LiB3S5 [P1] by DFT (PBEsol) → volume per atom 17.6 Å³/atom
CoNiPt [No. 156] by PET-OMat-S (machine-learned potential) → volume per atom 12.8 Å³/atom
C2N2S [No. 64] by DFT-LDA → volume per atom 17.4 Å³/atom [experiment: C2N2S (Pbca): volume = 18.88 Å³/atom (diffraction)]
C8MoNbSi2Ti4 [No. 6] by DFT (r2SCAN) → volume per atom 12.5 Å³/atom
ordered Mg0.5Zn0.5O [No. 156], -1.5% uniaxial strain parallel to [11-20] by DFT (r2SCAN) → volume per atom 11.8 Å³/atom
As4Cd5P2Rb2Zn3 [No. 42] by DFT (PBEsol) → volume per atom 23.8 Å³/atom
Pb2IrBiO6 [R-3] by hybrid DFT (HSE06) → volume per atom 14.4 Å³/atom
B2InN3 [No. 176], under 3 GPa by rVV10 → volume per atom 10.8 Å³/atom